Calculated properties

Formula & Symmetry & Case & measured & Functional & Remark & Computed band gap [eV] \\
\hline
cesium lithium aluminum chloride Cs$_{2}$LiAlCl$_{6}$ & Fm$\bar{3}$m, No. 225 & - & - & PBE0-1/3 & - & 6.80 \\
Bi$_{2}$OS$_{2}$ & C2/m, No. 12 & - & Bi2OS2 (tetragonal layered, CeOBiS2 type, P4/nmm): band gap = 0.99 eV (powder, diffuse reflectance) & PBEsol & - & 1.24 \\
HfZrGe2O8 & Cm & at 5 GPa & - & HSE06 & - & 5.74 \\
MgBa$_{2}$Te$_{2}$F$_{2}$ & P$\bar{4}$m2, No. 115 & - & - & PBE0 & - & 3.85 \\
intermetallic ZrNb$_{3}$ & Fm$\bar{3}$m, No. 225 & - & Zr0.25Nb0.75 (alloy): band gap = 0 eV (metallic, no gap) & r2SCAN & - & 0.00 \\
MgPb2Se3 & P-3m1 & +1.2% biaxial strain in the (0001) plane & - & PBEsol & - & 0.38 \\
GeSi$_{3}$ & Cc, No. 9 & uniaxially strained by +3% along [100], zero transverse strain & - & GFN1-xTB (tight binding) & - & 0.00 \\
CuPSe & Pmn2$_{1}$, No. 31 & - & - & HSE06 & - & 0.00 \\
ZnMg$_{3}$O$_{2}$S$_{2}$ & C2, No. 5 & - & - & TPSS & - & 2.41 \\
sodium bismuth hafnium oxide NaBiHf$_{2}$O$_{6}$ & Imm2, No. 44 & -1% [001] uniaxial strain & - & HSE06 & - & 4.23 \\
zinc zirconium oxide Zn$_{2}$Zr$_{3}$O$_{8}$ & C2/m, No. 12 & - & - & HSE06 & - & 5.06 \\
strontium tin telluride SrSnTe$_{2}$ & Cm, No. 8 & - & - & r2SCAN & - & 0.98 \\
bixbyite In2O3 & Ia-3 & -1.2% biaxial strain in the (001) plane & unstrained In2O3 (Ia-3): band gap = 2.8 eV (indirect) & HSE06 & - & 2.66 \\
ScGeSe$_{3}$ & Cmc2$_{1}$, No. 36 & (010) biaxial strain, ε = +0.5% & - & LDA & - & 0.00 \\
francium iron fluoride FrFeF$_{6}$ & R$\bar{3}$m, No. 166 & in the unit cell of FrRuF$_{6}$ & - & HSE06 & doubtful: two programs disagree under PBEsol & 4.14 \\
RbGaBr3 & C2/m & - & - & HSE06 & - & 4.10 \\
LaInAlGe2 & P3m1 & - & - & HSE06 & - & 0.00 \\
cesium potassium bismuth fluoride CsK$_{2}$BiF$_{6}$ & R3, No. 146 & pressure: 6 GPa & - & evGW@r2SCAN & - & 8.74 \\
InB$_{4}$NAs$_{4}$ & R3m, No. 160 & under biaxial strain of +2.4% in the (10$\bar{1}$0) plane, other dimensions fixed & - & PBE0 & - & 1.33 \\
Ga$_{2}$SiTe & I$\bar{4}$2d, No. 122 & uniaxially strained by +2% along [001], zero transverse strain & - & PBEsol+D3 & - & 0.71 \\
La2GaAl2Ge & P-6m2 & - & - & HSEsol+SOC & - & 0.00 \\
AlLaSeS & Pm, No. 6 & - & - & HISS & - & 1.75 \\
lutetium molybdenum silicide LuMo$_{2}$Si$_{2}$ & I4/mmm, No. 139 & - & - & WC & - & 0.00 \\
B$_{2}$PSb & P$\bar{4}$m2, No. 115 & - & - & B3PW91 & - & 1.74 \\
NaYRuH6 & F-43m & -2.4% biaxial strain in the (111) plane, other dimensions held & - & HSE06 & - & 4.02 \\
2H-SnS2 & P-3m1 & at 1.5 GPa & SnS2 (P-3m1) at ambient pressure: band gap = 2.17 eV & HSE06+D3(BJ) & - & 2.16 \\
strontium calcium sulfide Sr$_{4}$CaS$_{5}$ & I4/mmm, No. 139 & - & - & GW (G0W0@PBEsol) & - & 3.93 \\
magnesium cadmium zinc oxide Mg$_{4}$CdZnO$_{6}$ & Pm, No. 6 & - & - & PBEsol0 & - & 3.92 \\
BiSrBS$_{4}$ & C2/m, No. 12 & under biaxial strain of +2.4% in the (100) plane, other dimensions fixed & - & optB86b-vdW & - & 1.90 \\
FeNiCo2Ge8 & Immm & - & - & r2SCAN & - & 0.00 \\
CdMgGe$_{2}$P$_{4}$ & I$\bar{4}$, No. 82 & in the unit cell of MgCdSi$_{2}$P$_{4}$ & - & HISS & - & 2.21 \\
gallium aluminum nitride GaAl$_{2}$N$_{3}$ & P4/nmm, No. 129 & (110) biaxial strain, ε = -2.4% & GaAl2N3 (alloy, P63mc): band gap = 4.87 eV (film, optical transmittance and reflectance) & PBEsol & - & 2.33 \\